alpha-quartz SiO2 (P3221) (+1% uniaxial strain along [0001]) was studied in HSE06@PBE, where its computed smallest direct gap equals 7.944 eV. Measurements on unstrained SiO2 (P42/mnm) find an optical gap of 8.75 eV (single crystal, 290 K, optical absorption threshold).